Computed values

Compound	Symmetry	Case	Theory	Remark	Result	measured
Na3Cl2Br	#187	-	PBE+D3(BJ)	-	mean electronic dielectric constant ε_∞ 2.653	-
MnP-type FeP	Pnma	-1.5% biaxial strain in the (001) plane, other dimensions held	PBE	-	calculated bandgap energy 0.00 eV	-
Ba4As3	#220	-	PBEsol	doubtful	D(E) averaged from about 0.4 eV below to about 0.4 eV above E_F 0.659 states/eV per atom	-
NbTiBa2O6	#225	-	PBE	-	lowest zone-centre optic mode frequency (negative when imaginary) 120.8 cm^-1	-
iron antimonate	#65	-	r2SCAN	-	distance from Sb to its farthest first-shell neighbor 2.011 angstrom	-
HfZrTi2O8	P422	-1.5% uniaxial strain along [110]	r2SCAN	-	CBM effective mass 3.36 mₑ	-
aluminum tantalate	#13	-	PBEsol	-	relative energy vs. the P-4m2 polymorph -190.6 meV/atom	-
CoPdSi2	P4mm	-	PET-OMat-S (machine-learned potential)	-	mean atomic volume 12.9 Å³/atom	-
CdSnTeSe	#5	-	r2SCAN	-	calculated bandgap energy 0.00 eV	-
bismuth ferrite	#160	P = 8 GPa	PBEsol	-	D(E) averaged from about 0.2 eV below to about 0.2 eV above E_F 0.562 states/eV per atom; spin polarization near E_F -67.83 %; largest on-site spin moment 2.346 μ_B	BiFeO3 (rhombohedrally distorted perovskite, R3c) at ambient pressure: ordered moment 4.11 μB (single crystal, for Fe)
Heusler SnFeCo2	-	-	PET-OMat-S (machine-learned potential)	-	lowest zone-centre optic mode frequency (negative when imaginary) 173.4 cm^-1	-
Pb5S4Se	#139	P = 6 GPa	PBE	-	mean atomic volume 25.2 Å³/atom	-
Cs3RbLi2In2F12	R3m	-	r2SCAN+rVV10	-	calculated bandgap energy 6.26 eV	-
Pd6ScNaO8	#200	-	SevenNet-l3i5 (machine-learned potential)	-	shear modulus (VRH average) 31.63 GPa; Hill-averaged Young's modulus 88.56 GPa; C11 218.0 GPa; C12 112.0 GPa; C44 22.09 GPa; Voigt-Reuss-Hill Poisson ratio ν_VRH 0.400	-
SnHfS4	#164	[11-20] axis strained uniaxially by -0.8%	optB88-vdW	-	directional harmonic mean hole mass ⟨1/m_h*⟩⁻¹ 0.903 mₑ	-
rock-salt hafnium carbide	-	under biaxial strain of +0.5% in the (001) plane	SevenNet-0 (machine-learned potential)	-	mean atomic volume 12.7 Å³/atom	-